Computed values

[DFT-r2SCAN] In3Te2S2 (P-1): atomic volume = 26.8 Å³/atom
[DFT-r2SCAN] AlB2-type hafnium diboride (P6/mmm, No. 191): atomic volume = 9.9 Å³/atom; vs measured: volume 9.90 Å³/atom (diffraction)